{"formula": "FeMnNi6", "sg": "P4/mmm, #123", "case": "external pressure of 10 GPa", "xc": "DFT (LDA)", "net magnetization [μB per atom]": 1.14}
{"formula": "KS2Y", "sg": "R-3m, #166", "case": "+3% isotropic strain within the (0001) plane", "experimental value": "unstrained KS2Y (R-3m): volume 25.54 Å³/atom (293 K, diffraction)", "xc": "PET-OMat-S (machine-learned potential)", "atomic volume [Å3/atom]": 27.3}
{"formula": "CuAu-ordered Ga0.5Al0.5N", "xc": "PET-OMat-S+D3(BJ) (machine-learned potential)", "formation energy from the elements [eV atom⁻¹]": -1.07}
{"formula": "Co4Ni3Cu", "sg": "Pmmm", "case": "+3% uniaxial strain along [010]", "xc": "DFT (LDA)", "longest Co bond length in the first coordination shell [Å]": 2.492, "average lateral strain [%]": -0.956}
{"formula": "HfTe2 (hafnium ditelluride)", "case": "2D sheet, in-plane εxx = εyy = +3%", "xc": "SCAN", "average in-plane stress (tensile positive) [N/m]": 1.592}
{"formula": "α-silicon nitride", "experimental value": "formation enthalpy -828.9 kJ/mol (α)", "xc": "DFT (LDA)", "remark": "doubtful: it includes the strain energy of another functional's geometry", "formation energy from the elements [eV atom⁻¹]": -1.46}
{"formula": "C2Mo3N4Zr3", "sg": "P3m1, #156", "xc": "DFT (LDA)", "formation energy from the elements [eV atom⁻¹]": -0.92}
{"formula": "C4Hf3Nb", "sg": "Pm-3m, #221", "case": "external pressure of 8 GPa", "xc": "DFT-PBE", "atomic volume [Å3/atom]": 11.8}
{"formula": "lonsdaleite (carbon)", "sg": "P6_3/mmc, #194", "experimental value": "a = 2.518, c = 4.178 Å (polycrystal, XRD); C (pyrolytic carbon): density 2.21 g/cm³", "xc": "DFT-PBEsol", "cell parameter a [Å]": 2.501, "c-axis lattice parameter [Å]": 4.164, "D_calc [g/cm^3]": 3.537, "mean nearest-neighbour distance [Å]": 1.536, "minimum first-shell distance around C [Å]": 1.536, "longest C bond length in the first coordination shell [Å]": 1.559}
{"formula": "InB3Sb4", "sg": "R3m", "xc": "DFT-PBE", "lowest zone-centre optic mode frequency (negative when imaginary) [1/cm]": 12.85}
{"formula": "Co2PtNi", "sg": "C2/m", "case": "+3.6% biaxial strain in the (001) plane", "xc": "DFT-PBEsol", "cell parameter a [Å]": 8.740, "unit cell dimension b [Å]": 2.686, "c-axis lattice parameter [Å]": 4.249, "D_calc [g/cm^3]": 12.71, "mean nearest-neighbour distance [Å]": 2.482, "minimum first-shell distance around Co [Å]": 2.450}
{"formula": "LiNbO3-type ZnGeO3", "sg": "R3c", "xc": "DFT-PBEsol", "formation energy from the elements [eV atom⁻¹]": -1.62}